At the r²SCAN level, Ta4V4FeCo3 in P422 shows a DOS within ~0.4 eV of EF of 1.080 states/eV per atom and an energy of mixing ΔE_mix (reference states: TaVCo and TaVFe, both in space group P4/nbm) of -0.961 meV per atom. At the r²SCAN level, Pb substituting for Al (14-fold site) in LaCr4Al8 in C2/m (1 in 16) shows a DOS within ~0.4 eV of EF of 0.552 states/eV per atom, a spin polarization P close to the Fermi level of -11.20 %, a total spin magnetic moment of the cell of 9.609 μ_B and a maximum spin magnetic moment on a single atom of 1.489 μ_B. As measured, Mn3Si (Fm-3m) has an ordered moment of 0.19 μB (single crystal, for Mn, single-crystal neutron diffraction). At the MS1 level, D03 Mn3Si shows a DOS within ~0.4 eV of EF of 0.482 states/eV per atom, a spin polarization P close to the Fermi level of -80.48 % and a maximum spin magnetic moment on a single atom of 1.172 μ_B. According to r²SCAN, W substituting for Nb in NbV2 in Fd-3m (1 in 8) has a DOS within ~0.4 eV of EF of 1.199 states/eV per atom. According to DFT-LDA, Zn_Co in Co4NbRh in F-43m (1 out of 16) has a DOS within ~0.4 eV of EF of 1.416 states/eV per atom, a spin polarization P close to the Fermi level of -45.14 %, a total spin magnetic moment of the cell of 18.64 μ_B and a maximum spin magnetic moment on a single atom of 1.237 μ_B. According to OFR2, Ca2HfIr3 in P63/mmc has a DOS within ~0.4 eV of EF of 0.648 states/eV per atom. According to rVV10, Co3PtSn2U4 in Amm2 has a DOS within ~0.4 eV of EF of 2.046 states/eV per atom, a spin polarization P close to the Fermi level of 58.67 % and a maximum spin magnetic moment on a single atom of 1.529 μ_B. According to r²SCAN, Mg_In (site 1 of 2) in CaIn6Sn in P4/mmm (1 out of 24) (remark: doubtful) has a DOS within ~0.4 eV of EF of 0.410 states/eV per atom. At the r²SCAN level, AgAl4IrSc2 in Pm shows a DOS within ~0.4 eV of EF of 0.412 states/eV per atom. At the GGA-PBEsol level, C_P (site 1 of 2) in P4SbY5 in R-3m (1 out of 12) shows a DOS within ~0.4 eV of EF of 0.200 states/eV per atom. According to r²SCAN, GeNi4SiSr2 in P-3m1 has a DOS within ~0.4 eV of EF of 0.568 states/eV per atom. According to HSE12s, Ru_Ge in GeNi2 in P63/mmc (1 out of 12) has a DOS within ~0.4 eV of EF of 0.257 states/eV per atom, a spin polarization P close to the Fermi level of -6.48 %, a total spin magnetic moment of the cell of 12.82 μ_B and a maximum spin magnetic moment on a single atom of 2.438 μ_B.